Simulation summary

Compound; Space group; Case; experimental value; Theory; Remark; Result
zinc chloride; R-3m, no. 166; -; ZnCl2 (P21/c): volume = 25.10 Å³/atom (diffraction); r2SCAN+rVV10; -; volume per atom 21.0 Å³ per atom
Ta2O5; Pmmn; +2% biaxial strain in the (100) plane; -; PBEsol; -; "d_max from Ta to its first coordination shell 2.241 angstrom; relative change in the (100) interplanar spacing -1.542 %"
SnCSi2O8; C2; on the lattice of GeCSi2O8; -; PW91; -; computed smallest valence-to-conduction band gap at the same k-point 2.994 eV
molybdenum diselenide; -; 2D slab; -; LAK; without LO-TO splitting; maximum zone-center phonon frequency (no LO-TO splitting) 350 cm⁻¹